First-principles data

CdTe in Pbca was studied in MACE-MPA-0 (machine-learned potential), where its volume equals 38.6 Å³ per atom. In the lab, CdTe (F-43m) shows a volume of 34.01 Å³/atom (diffraction).
Within PET-OMat-S (machine-learned potential), a neutral sulfur-site vacancy (V<sub>S</sub>) (site 6 of 6) in PbCdS<sub>2</sub> in P1 (24-atom cell, chemical potentials of the pure elements) is found to have a formation energy of 1.79 eV.
Within r2SCAN, Pt3Cu in R-3m is found to have a lattice constant a of 2.738 Å, a lattice constant c of 26.75 Å, a density of 18.61 g/cm³, a mean distance to the nearest neighbour of 2.651 Å and a shortest distance between two atoms of 2.622 Å.
Within evGW0@PBEsol, B<sub>8</sub>P<sub>6</sub>SbAs in Amm2 is found to have a calculated band gap of 1.65 eV.